## Nb6GaBi (space group Pm-3)
MACE-MPA-0 (machine-learned potential) results
formation energy: -0.10 eV per atom

## NiRuW₂ (space group Pmm2)
r²SCAN-L results
remark: doubtful: the average over energy may be far from the value at the Fermi level itself, and can even change the other way
density of states within about 0.2 eV of the Fermi energy: 0.934 states/eV per atom

## LiSbSe₂ (space group R-3m)
MS0 results
formation energy: -0.63 eV per atom

## AuAsTe₄ (space group C2/m), at 1.5 GPa
GGA-PBEsol results
lowest Γ-point phonon frequency excluding acoustic modes (imaginary reported as negative): 50.22 cm-1

## Sn2Cd4SeTe5 (space group P3m1), on the lattice of Sn2Ge4SeTe5
HISS results
remark: doubtful
density of states within about 0.4 eV of the Fermi energy: 0.114 states/eV per atom

## monoclinic Pt₃Si
r2SCAN meta-GGA results
density of states within about 0.4 eV of the Fermi energy: 0.300 states/eV per atom

## Fe7Pt (space group Im-3m)
DFT-LDA results
mean atomic volume: 11.4 A^3/atom

## MoS₃ (space group Imma), +1% biaxial strain in the (001) plane
r²SCAN+SOC results
density of states within about 0.2 eV of the Fermi energy: 0.647 states/eV per atom
strain energy: 2.128 meV atom⁻¹
mean in-plane normal stress in the tension-positive convention: 1.850 GPa

## Li2BaSrAs2 (space group P-3m1)
GGA-PBEsol results
bulk modulus B: 41 GPa

## Li₂O (space group P4₂/mnm), -3.6% biaxial strain in the (110) plane
PBEsol+D3(BJ) results
calculated bandgap: 3.25 eV
experiment: unstrained Li2O (Fm-3m): optical gap 6.6 eV (optical absorption)

## PtSnS₂Se₂ (space group P-6m2)
HSE06 hybrid DFT results
density of states within about 0.2 eV of the Fermi energy: 0.309 states/eV per atom

## Zn₂SnCdTe₄ (space group I-4)
GGA-PBEsol results
calculated minimum direct energy gap: 1.268 eV

## PbGeS₂ (space group Amm2)
RPA@r²SCAN results
formation energy: -0.46 eV per atom

## half-Heusler SnPtZr, +3% uniaxial strain along [001], other dimensions held
r2SCAN meta-GGA results
remark: without LO-TO splitting
highest-frequency Γ mode without LO–TO splitting: 184 cm-1

## HfTi2S2Se4 (space group P3m1)
r²SCAN+rVV10 results
mean atomic volume: 22.2 A^3/atom

## GaAgCa₂ (space group Fm-3m)
HSE06 hybrid DFT results
bulk modulus B: 38 GPa